tetragonal NaHf4PtPb2 in I4/mcm by DFT-r2SCAN => enthalpy of formation -0.35 eV per atom
HfZrBi in P4/nmm by r2SCAN+rVV10 => enthalpy of formation -0.16 eV per atom
hexagonal La2Ni2I in P-6m2 by DFT-r2SCAN => enthalpy of formation -0.78 eV per atom
orthorhombic MgCuAs in Pnma by DFT-r2SCAN => enthalpy of formation -0.43 eV per atom
PdIn2 in Fm-3m by DFT-r2SCAN => enthalpy of formation -0.48 eV per atom
monoclinic K3RhF6 in P2_1/c by DFT-r2SCAN => enthalpy of formation -2.63 eV per atom
tetragonal ErIr4B4 in P4_2/nmc by DFT-r2SCAN => enthalpy of formation -0.56 eV per atom
monoclinic Pb5Sn4Te10 in C2/m by DFT-r2SCAN => enthalpy of formation -0.35 eV per atom
tetragonal PaZrSb in I4/mmm by r2SCAN+rVV10 => enthalpy of formation -0.47 eV per atom
Li2SnSe3 in Cc by r2SCAN+rVV10 => enthalpy of formation -0.95 eV per atom
AlB2-type ThAl2 by r2SCAN+rVV10 => enthalpy of formation -0.49 eV per atom; vs measured: formation enthalpy -140 kJ/mol (298 K, direct synthesis calorimetry)
CsSn2BrCl4 in I4/mcm by r2SCAN+rVV10 => enthalpy of formation -1.46 eV per atom
hexagonal LiAs4O6I in P6/mmm by r2SCAN+rVV10 => enthalpy of formation -1.26 eV per atom
monoclinic Al2(CN2)3 in C2/m by DFT-r2SCAN => enthalpy of formation -0.50 eV per atom
fluorite-type lanthanum dihydride in Fm-3m by r2SCAN+rVV10 => enthalpy of formation -0.75 eV per atom; vs measured: formation enthalpy -49.7 kcal/mol (dissociation pressure)
cubic LaRh in Fm-3m by DFT-PBE => enthalpy of formation -0.59 eV per atom; vs measured: LaRh (Cmcm): formation enthalpy -113 kJ/mol (298 K, high temperature calorimetry)
rhombohedral PbBiReO7 in R-3 by r2SCAN+rVV10 => enthalpy of formation -1.39 eV per atom
hexagonal HfCu4In in P-6m2 by DFT-r2SCAN => enthalpy of formation -0.15 eV per atom
orthorhombic LaRhZn in Pnma by DFT-r2SCAN => enthalpy of formation -0.70 eV per atom
rock-salt lutetium monoselenide in Fm-3m by DFT-PBE => enthalpy of formation -1.52 eV per atom
cubic Co15Ir8B6 in Fm-3m by DFT-r2SCAN => enthalpy of formation -0.07 eV per atom
monoclinic Al3BO6 in P2_1 by DFT-r2SCAN => enthalpy of formation -3.11 eV per atom
kyawthuite (BiSbO4) in C2/c by r2SCAN+rVV10 => enthalpy of formation -1.59 eV per atom
trigonal Pb2SCl2 in P-3m1 by r2SCAN+rVV10 => enthalpy of formation -1.08 eV per atom